{"formula": "CaMnIrGe₂", "sg": "I-4m2, No. 119", "xc": "PBEsol", "a [Å]": 4.011, "c [Å]": 10.70}
{"formula": "In₄GaAs₅", "sg": "I-4, No. 82", "case": "(100) surface plane, thickness t = 9.5 Å", "expt.": "In0.8Ga0.2As (alloy, zinc blende, F-43m): band gap = 0.51 eV (film, 300 K, photoluminescence)", "xc": "LDA", "theoretical band gap [eV]": 0.72}
{"formula": "Ta7Nb9", "sg": "Pm-3m", "case": "neutral Ta vacancy (site 2 of 3), 32-atom cell, Nb-rich", "xc": "HSE06", "remark": "doubtful: it includes the strain energy of another functional's geometry", "E_form [eV]": 2.33}
{"formula": "MnCrFe4Pt2Pd4", "sg": "P-1", "xc": "PET-OMat-S (machine-learned potential)", "heat of formation [eV per atom]": -0.12}